{"compound": "AuCuSn2", "space_group": "P-3m1", "system": "(10-10) plane strained biaxially by +3%", "method": "PBEsol", "cell length c [Å]": 5.391, "volumetric mass density [g/cm³]": 9.929, "mean nearest-neighbour (NN) spacing [Å]": 2.703, "shortest Sn–neighbor distance in the first coordination shell [Å]": 2.711, "maximum first-shell Sn–neighbour separation r_max [Å]": 2.849, "(10-10) out-of-plane strain [%]": -3.278, "experiment": "unstrained AuCuSn2 (P-3m1): a = 4.26, c = 5.269 Å (single crystal, X-ray diffraction)"}
{"compound": "zirconium monosilicide", "space_group": "P63/mmc", "system": "(0001) plane strained biaxially by -0.8%", "method": "PBEsol", "cell length c [Å]": 6.850, "volumetric mass density [g/cm³]": 4.985, "mean nearest-neighbour (NN) spacing [Å]": 2.720, "shortest Si–neighbor distance in the first coordination shell [Å]": 2.720, "maximum first-shell Si–neighbour separation r_max [Å]": 2.720, "(0001) out-of-plane strain [%]": 0.701, "experiment": "unstrained ZrSi (orthorhombic): density = 5.66 g/cm³"}